{"formula": "In2WO5(O2)", "sg": "P4/nmm", "xc": "r2SCAN+rVV10", "net magnetic moment [μB/atom]": 0.0}
{"formula": "Cu₂CSe₃", "sg": "C2", "xc": "r2SCAN+rVV10", "formation energy [eV/atom]": 0.0}
{"formula": "MoSbS₄", "sg": "P-1", "xc": "r2SCAN+rVV10", "density [g/cm³]": 4.52, "energy above competing phases [meV/atom]": 48, "cohesive energy [eV/atom]": 4.10}
{"formula": "RbAgFeF₆", "sg": "Imma", "xc": "r2SCAN+U", "theoretical band gap [eV]": 0.8}
{"formula": "Rh2Al2Bi", "sg": "P3m1", "xc": "r2SCAN+rVV10", "density [g/cm³]": 8.90, "energy above competing phases [meV/atom]": 39, "cohesive energy [eV/atom]": 5.22, "states at Fermi level [per eV per atom]": 0.26}
{"formula": "dicalcium hexaborate", "sg": "P4bm", "xc": "r²SCAN", "density [g/cm³]": 3.23, "energy above competing phases [meV/atom]": 140, "cohesive energy [eV/atom]": 6.54}
{"formula": "indium mononitride", "sg": "P6₃/mmc", "xc": "r²SCAN", "density [g/cm³]": 7.23, "cohesive energy [eV/atom]": 3.58, "measured": "InN (P63mc): cohesive energy 175.2 kcal/mol; InN (wurtzite, P63mc): density 6.88 g/cm³ (300 K)"}
{"formula": "Zn2SiO4-III", "sg": "Pnma", "xc": "PBEsol", "density [g/cm³]": 4.27, "energy above competing phases [meV/atom]": 12, "measured": "Zn2SiO4 (willemite, R-3): density 3.9 g/cm³"}
{"formula": "CuCoAuSe3", "sg": "Pca21", "xc": "r2SCAN+rVV10", "volume [Å³/atom]": 17}
{"formula": "ScMo₃Mn₂Ru₆Ga₄", "sg": "R-3m", "xc": "r²SCAN", "density [g/cm³]": 9.62, "energy above competing phases [meV/atom]": 62, "cohesive energy [eV/atom]": 5.07, "states at Fermi level [per eV per atom]": 0.29}
{"formula": "Co₂NbTe₆", "sg": "P-3m1", "xc": "r2SCAN+rVV10", "remark": "the magnetic order is undecided", "largest atomic moment [μB]": 0.59, "magnetisation [T]": 0.00, "size of the spin polarisation at Fermi level [%]": 3, "lead of parallel spins over the best other order [meV per magnetic atom]": -1}
{"formula": "BaNiC", "sg": "P-3m1", "xc": "r²SCAN", "density [g/cm³]": 5.72, "energy above competing phases [meV/atom]": 78, "cohesive energy [eV/atom]": 4.81, "states at Fermi level [per eV per atom]": 0.51}
{"formula": "Y₂CoSnO₆", "sg": "R-3m", "xc": "r2SCAN+U+rVV10", "theoretical least direct gap [eV]": 1.57}
{"formula": "Cu₂Ge₂Te₃", "sg": "R-3m", "xc": "r2SCAN+rVV10", "formation energy [eV/atom]": 0.0}
{"formula": "MoNiIrSi2", "sg": "P21/m", "xc": "r²SCAN", "density [g/cm³]": 10.16, "energy above competing phases [meV/atom]": 74, "cohesive energy [eV/atom]": 5.87, "states at Fermi level [per eV per atom]": 0.49}
{"formula": "Zr4PtB6", "sg": "P-6m2", "xc": "r²SCAN", "bulk modulus [GPa]": 217}
{"formula": "ScW", "sg": "P4/mmm", "xc": "r²SCAN", "density [g/cm³]": 10.03, "energy above competing phases [meV/atom]": 684, "cohesive energy [eV/atom]": 5.31, "states at Fermi level [per eV per atom]": 1.28}
{"formula": "CoTeO₄", "sg": "P2₁/c", "xc": "HSE06", "theoretical least direct gap [eV]": 1.78, "measured": "band gap 2.42 eV (dirutile-type monoclinic, optical absorption spectroscopy)"}
{"formula": "GaTi3N4", "sg": "P3m1", "xc": "r²SCAN", "formation energy [eV/atom]": -1.5}
{"formula": "Ga", "sg": "P42/mmc", "xc": "the learned potential PET-MAD, at its own relaxed structure and not DFT's", "volume in a learned potential, at its own relaxed structure [Å³ per atom]": 22.67, "formation energy in a learned potential, at its own relaxed structures [eV per atom]": 0.064, "energy above rivals in a learned potential, at its own relaxed structures [meV per atom]": 64, "measured": "Ga (Cmcm): volume 18.63 Å³/atom (220 K, diffraction)"}
{"formula": "CuFeCrO3", "sg": "Cmcm", "xc": "r2SCAN+U", "remark": "the magnetic order is undecided", "largest atomic moment [μB]": 3.41, "magnetisation [T]": 0.81, "size of the spin polarisation at Fermi level [%]": 24}
{"formula": "K₂SnSi₃O₉", "sg": "R3", "xc": "r²SCAN", "volume [Å³/atom]": 15, "measured": "K2SnSi3O9 (P63/m): volume 13.75 Å³/atom (diffraction)"}
{"formula": "LaPt5Al2", "sg": "I4/mmm", "xc": "r²SCAN", "net magnetic moment [μB/atom]": 0.0}
{"formula": "Ga2Sn2O3", "sg": "P-3", "xc": "r2SCAN+rVV10", "remark": "the magnetic order is undecided", "largest atomic moment [μB]": 0.16, "magnetisation [T]": 0.01, "size of the spin polarisation at Fermi level [%]": 2}
{"formula": "Ru₂P₂Se", "sg": "P2₁", "xc": "r2SCAN+rVV10", "volume [Å³/atom]": 15}
{"formula": "K₂TiO₂Te", "sg": "Cmcm", "xc": "HSE06", "theoretical band gap [eV]": 2.9}
{"formula": "Ca2Bi2(PO4)3Cl", "sg": "P1", "xc": "r2SCAN+rVV10", "volume [Å³/atom]": 15}
{"formula": "BaFe2O4", "sg": "Cmc21", "xc": "HSE06", "theoretical least direct gap [eV]": 4.69}
{"formula": "Na₂₁CaZr₁₂O₃₅(NO₂)", "sg": "Cm", "case": "start: r²SCAN", "xc": "derived from DFT (r2SCAN)", "band gap of the r2SCAN run from which G0W0 starts [eV]": 2.95}
{"formula": "Sc₃AlCrN₅", "sg": "Pm", "xc": "r²SCAN", "formation energy [eV/atom]": -1.7}
{"formula": "SiTeI₂", "sg": "Pna2₁", "xc": "r²SCAN", "shear modulus [GPa]": 4, "Young's modulus [GPa]": 9}
{"formula": "Cu₃FeGa₂Rh₂O₉", "sg": "P-6m2", "xc": "r2SCAN+U+rVV10", "volume [Å³/atom]": 11}